DFT results

Compound & Symmetry & Case & Theory & Theoretical E_gap [eV] & observed \\
\hline
ZnCu₂SiTeSe₃ & P1 & - & HSE06 hybrid DFT & 1.8 & - \\
InMg₂SbO₆ & R3 & - & HSE06 hybrid DFT & 4.1 & - \\
SrSCl & Immm & - & G0W0 with spin-orbit coupling & 4.4 & - \\
orthorhombic Sr₂Si & - & - & an optimally tuned hybrid with spin-orbit coupling & 0.7 & - \\
ordered AgIn₀.₁₂₅Al₀.₈₇₅Te₂ & I4̄ & - & HSEsol & 1.9 & - \\
AlHg₂CuS₄ & I4̄ & - & HSE06 hybrid DFT & 1.4 & - \\
UPbO₄ & Pbcm & - & HSE06 hybrid DFT & 3.1 & - \\
Ti₃Mg₂O₈ & P6₃mc & - & DD-r2SCANH & 5.2 & - \\
MgCdSeS & Pna21 & - & r2SCAN meta-GGA & 2.5 & - \\
ZnBa₂F₆ & I4/mmm & - & HSE06 hybrid DFT & 7.3 & - \\
α-Bi2O3 & P21/c & - & HSE06 hybrid DFT & 3.3 & band gap 2.79 eV (monoclinic alpha (JCPDS 71-2274), powder, UV-vis diffuse reflectance) \\
Sc3AlN2 & P63/mmc & - & DFT (PBEsol) & 0.0 & - \\
UCa₃O₆ & R3̄ & - & HSE06 hybrid DFT & 4.2 & - \\
6H-Ta₂Ba₄O₉ & P6₃/m & - & HSE06 hybrid DFT & 5.7 & - \\
Sr2TaN3 & C2/c & start: r²SCAN & GW (G0W0 from r2SCAN) & 3.8 & - \\
Rb3AsS4 & Pnma & - & HSE06 hybrid DFT & 3.3 & - \\
WScO₄ & P1̄ & - & HSE06 hybrid DFT & 2.0 & - \\
CaBa₂SeO₆ & Fm3̄m & - & HSE06 hybrid DFT & 4.3 & - \\
Ca16Al24Cr3MoO64 & I-4 & - & HSE06 hybrid DFT & 4.1 & - \\
Ca₃C₃Cl₂ & Cmcm & - & HSE06 hybrid DFT & 2.0 & - \\
SnSr₂ & Pnma & - & HSE06+D3 & 0.3 & - \\
NaSbSe₂ & I4₁/amd & non-spin-polarized & r2SCAN meta-GGA & 0.0 & NaSbSe2 (Fm-3m): band gap 1.3 eV (298 K, approximate) \\
BaGe₂O₅ & Cmce & - & HSE06 hybrid DFT & 4.0 & - \\
Aurivillius-phase SrBi2Ta2O9 & Cmc21 & - & HSE06 hybrid DFT & 3.8 & band gap 3.94 eV (photoconductivity) \\